Computed values

[r²SCAN+rVV10] orthorhombic Mg2Cd2Te3Se (Cmm2): bulk modulus = 43 GPa
[r²SCAN+rVV10] KHCO3 (P21/c): bulk modulus = 30 GPa
[r²SCAN+rVV10] trigonal Ba2SrO3 (P-3m1): bulk modulus = 84 GPa
[DFT (r2SCAN)] tetragonal Li2HgSnTe4 (I-42m): bulk modulus = 27 GPa
[r²SCAN+U] tetragonal Cs2KMnF6 (I4/mmm): bulk modulus = 39 GPa
[DFT (r2SCAN)] tetragonal Ni3Cu (I4/mmm): bulk modulus = 205 GPa
[DFT (r2SCAN)] cubic Sr6P3N (Ia-3): bulk modulus = 37 GPa
[r²SCAN+U+rVV10] monoclinic BaSr2Y2Cu2PtO10 (Cm): bulk modulus = 121 GPa
[r²SCAN+U] monoclinic VO(SeO3) (P2_1/c): bulk modulus = 61 GPa
[DFT (r2SCAN)] TiNb2C3 (Immm): bulk modulus = 297 GPa
[DFT (r2SCAN)] monoclinic AuPO4 (C2/c): bulk modulus = 33 GPa
[r²SCAN+U] rhombohedral CdNi2TeO6 (R3): bulk modulus = 163 GPa
[r²SCAN+rVV10] antifluorite Li2Te: bulk modulus = 28 GPa
[DFT-PBEsol] rhombohedral TiCrC2 (R-3m): bulk modulus = 311 GPa
[DFT (r2SCAN)] V3Mo2Ru (Cmmm): bulk modulus = 251 GPa
[DFT-PBEsol] orthorhombic Y2AuS (Cmcm): bulk modulus = 96 GPa
[r²SCAN+rVV10] orthorhombic Na2CuP (Cmcm): bulk modulus = 39 GPa
[r²SCAN+U] AgMnAs2O7 (C2): bulk modulus = 100 GPa
[DFT (r2SCAN)] triclinic CrVS3 (P-1): bulk modulus = 71 GPa
[r²SCAN+rVV10] orthorhombic KCu2NbS4 (Ama2): bulk modulus = 29 GPa
[r²SCAN+U] alpha-Sr2VO4: bulk modulus = 131 GPa; vs lab value: bulk modulus 135 GPa (powder, Vinet fit)
[DFT (r2SCAN)] triclinic Sc5O7 (P-1): bulk modulus = 142 GPa
[DFT (r2SCAN)] Mn3ZnN antiperovskite: bulk modulus = 131 GPa
[r²SCAN+rVV10] Cd2ZnTe2Se (Cmc21): bulk modulus = 49 GPa